[DFT-LDA] In₂S₃ (No. 166) (remark: doubtful: the gap is so narrow that the bands may be crossed or inverted): theoretical direct gap E_g,dir = 0.709 eV [measured: In2S3 (β, tetragonal, spinel type, I41/amd): smallest direct gap = 2.03 eV]
[DFT-LDA] SrGeCO (No. 156): theoretical direct gap E_g,dir = 1.611 eV
[PBE0@PBE] Li₂NbPO₆ (No. 146): theoretical direct gap E_g,dir = 5.957 eV
[GW (G0W0 from PBE)] cubic WO₃, biaxially strained by +0.5% in the (001) plane: theoretical direct gap E_g,dir = 2.178 eV [measured: unstrained WO3 (P21/c): smallest direct gap = 3.5 eV (direct optical gap, photoelectrochemical)]
[HSE06@PBE] orthorhombic MgSiN2 (Pna21), +1% uniaxial strain along [100]: theoretical direct gap E_g,dir = 5.729 eV [measured: MgSiN2 (Pna21): smallest direct gap = 6.35 eV (film, optical transmittance)]
[BLYP] ScN (No. 186), keeping the InN lattice: theoretical direct gap E_g,dir = 2.811 eV [measured: unstrained ScN (rock-salt, Fm-3m): smallest direct gap = 2.1 eV]
[BLYP] MgZnSc₄O₈ (No. 216): theoretical direct gap E_g,dir = 3.707 eV
[r2SCAN meta-GGA] BiVO₄ (No. 125), biaxially strained by -2% in the (001) plane: theoretical direct gap E_g,dir = 1.536 eV
[r2SCAN meta-GGA] Sr₂ZrTiO₆ (No. 87): theoretical direct gap E_g,dir = 3.135 eV
[HSE06@PBE] CaMg₂Bi₂ (No. 164): theoretical direct gap E_g,dir = 1.135 eV
[HSE06 hybrid DFT] BN, 2D form: theoretical direct gap E_g,dir = 6.124 eV
[GW (G0W0 from PBE)] SrTiO₃ (No. 160): theoretical direct gap E_g,dir = 3.731 eV [measured: SrTiO3 (Pm-3m): smallest direct gap = 3.85 eV (spectroscopic ellipsometry at room temperature)]
[BLYP] In₃ScO₆ (No. 146): theoretical direct gap E_g,dir = 2.388 eV
[HSE06@PBE] Ga₄TeSe₃ (No. 156), under +0.75% shear between [11̄00] and [0001]: theoretical direct gap E_g,dir = 1.074 eV
[DFT-LDA] PbGeZrTiO₆ (No. 25), keeping the SnPbZrTiO₆ lattice: theoretical direct gap E_g,dir = 2.661 eV
[HSE06@PBE] rock-salt CsH (Fm-3m): theoretical direct gap E_g,dir = 3.161 eV [measured: band gap = 4.4 eV (at zero pressure)]
[HSE06@PBE] Ba₃ZrSn₂O₉ (No. 123), ε_[001] = +1%, uniaxial: theoretical direct gap E_g,dir = 3.355 eV
[DFT (PBE)] CdZnO₂ (No. 156), biaxially strained by +0.5% in the (0001) plane (remark: doubtful: the gap is so narrow that the bands may be crossed or inverted): theoretical direct gap E_g,dir = 0.038 eV
[HSEsol] kyanite (Al₂SiO₅): theoretical direct gap E_g,dir = 7.746 eV [measured: band gap = 9.4 eV (kyanite, 300 K, normal-incidence specular reflectance)]
[HSE06@PBE] BaZnSe2 (P3m1): theoretical direct gap E_g,dir = 1.741 eV
[r2SCANh] NaCuTe (No. 129): theoretical direct gap E_g,dir = 1.778 eV
[HSE06@PBE] Ge₂Sb₂S₅ (No. 8): theoretical direct gap E_g,dir = 0.601 eV
[HSE06@PBE] Ge₃Si₅ (No. 38), ε_[010] = -1.6%, uniaxial: theoretical direct gap E_g,dir = 1.020 eV
[HSE06@PBE] Na2TaNbO6 (R3): theoretical direct gap E_g,dir = 4.561 eV